{"formula": "lanthanum oxide (La2O3)", "sg": "C2/m, #12", "xc": "r²SCAN", "average volume per atom [Å³/atom]": 17.9, "measured": "La2O3 (Ia-3): volume 18.62 Å³/atom (diffraction)"}
{"formula": "NaO2Y2", "sg": "I4/mmm, #139", "xc": "r2SCAN+rVV10", "calculated energy gap [eV]": 0.00}